KNbF6 (P-31c); r²SCAN; calculated band gap: 6.30 eV
CaCdSn (F4̄3m, no. 216); r²SCAN; calculated band gap: 0.00 eV
HgZn₂F₆ (C2/m, no. 12); HSE; calculated band gap: 4.04 eV
LiAc₂FeO₆ (Fm3̄m, no. 225); r2SCAN+U; calculated band gap: 1.58 eV
MnBr₂ (manganous bromide) (Ibam, no. 72); r2SCAN+U+rVV10; calculated band gap: 4.03 eV [observed: MnBr2 (P-3m1): band gap 4.4 eV (film, 1 layer, 1.7 K, scanning tunnelling spectroscopy)]
PbLuAuSe₃ (Cmcm, no. 63); HSE; calculated band gap: 1.30 eV
EuSiSe₃ (P2₁, no. 4); r2SCAN+rVV10; calculated band gap: 0.64 eV
ThNCl (thorium nitride chloride) (P4/nmm, no. 129); r2SCAN+rVV10; calculated band gap: 2.71 eV [observed: band gap 3.79 eV (UV-vis diffuse reflectance)]